First-principles data

MACE-MPA-0 (machine-learned potential) run on CrFe2Al (Fm-3m, cubic) finished: mean atomic volume = 11.8 Å³/atom
MACE-MPA-0 (machine-learned potential) run on Sr2RuNbO6 (I4/m), +0.8% biaxial strain in the (001) plane finished: mean atomic volume = 13.2 Å³/atom
MACE-MPA-0 (machine-learned potential) run on In2GaP3 (P3m1) finished: mean atomic volume = 24.8 Å³/atom
DFT-r2SCAN run on CsCl-type cesium auride (Pm-3m, cubic), under 4 GPa finished: mean atomic volume = 32.8 Å³/atom; vs measured: CsAu (Pm-3m) at ambient pressure: volume 38.60 Å³/atom (293 K, diffraction)
SevenNet-l3i5 (machine-learned potential) run on CrMoN2 (P-3m1), P-3m1 order with 62% unlike pairs (remark: doubtful: the cells may differ in a second way, such as a distortion that only some of them made, so their differences needn't come from the stated change) finished: mean atomic volume = 9.3 Å³/atom
PET-MAD-S 1.6 (machine-learned potential) run on HfNbO4 (P-4m2, tetragonal), under biaxial strain of +2% in the (001) plane finished: mean atomic volume = 11.1 Å³/atom
DFT-PBE run on Ge2SiC (P3m1, trigonal), under biaxial strain of +1.5% in the (0001) plane finished: mean atomic volume = 17.4 Å³/atom
CHGNet 0.3.0 (machine-learned potential) run on Th2Sb2TeSe (P21/m, monoclinic), under 3 GPa finished: mean atomic volume = 27.1 Å³/atom
PET-OMat-S (machine-learned potential) run on Fe5Co3Ni2 (P4/mmm, tetragonal) finished: mean atomic volume = 11.4 Å³/atom
GFN1-xTB (tight binding) run on Pb5STe4 (I4/mmm) finished: mean atomic volume = 28.7 Å³/atom
DFT-PBEsol run on Cu2TlS2 (I4/mmm, tetragonal) finished: mean atomic volume = 18.2 Å³/atom; vs measured: volume 19.09 Å³/atom (diffraction)
DFT-PBE run on NaLaZr2O6 (I-42m, tetragonal), under biaxial strain of -2% in the (001) plane finished: mean atomic volume = 13.4 Å³/atom
DFT-PBEsol run on CoNi4Al5 (P4/mmm), +1% uniaxial strain along [100] finished: mean atomic volume = 11.7 Å³/atom
MACE-MPA-0+D3(BJ) (machine-learned potential) run on LiCH3S3 (Pna21, orthorhombic) finished: mean atomic volume = 17.1 Å³/atom
DFT-PBEsol run on LiGaO2 (lithium gallate) (P4/mmm, tetragonal) finished: mean atomic volume = 8.5 Å³/atom; vs measured: LiGaO2 (Pna21): volume 10.75 Å³/atom (diffraction)
DFT-PBEsol run on Mg3Hf2O7 (Cmc21, orthorhombic), under biaxial strain of +1.5% in the (001) plane finished: mean atomic volume = 11.4 Å³/atom
PET-OMAD-S (machine-learned potential) run on InGaO2 (R3m, rhombohedral) finished: mean atomic volume = 16.7 Å³/atom
DFT-PBE run on In2GaAl3As6 (Cm, monoclinic) finished: mean atomic volume = 25.4 Å³/atom
DFT (LDA) run on Pb2SnS2Se (Imm2, orthorhombic), uniaxial strain ∥ [100]: -1% finished: mean atomic volume = 24.8 Å³/atom
PET-OMat-S (machine-learned potential) run on HfZrMo4N6 (P3m1, trigonal), under biaxial strain of -0.8% in the (0001) plane finished: mean atomic volume = 10.6 Å³/atom
DFT-PBE run on purple plague (AuAl2) (Fm-3m) finished: mean atomic volume = 18.4 Å³/atom; vs measured: volume 18.00 Å³/atom (diffraction)
PBEsol+D3(BJ) run on Cd2HgSe3 (Imm2) finished: mean atomic volume = 27.5 Å³/atom
DFT-PBE run on Sb (antimony) (Pm-3m, cubic), under 1 GPa finished: mean atomic volume = 29.6 Å³/atom; vs measured: Sb (Pm-3m) at ambient pressure: volume 31.55 Å³/atom (diffraction)
DFT-PBE run on Ba2SbNbO6 (Amm2, orthorhombic) finished: mean atomic volume = 16.9 Å³/atom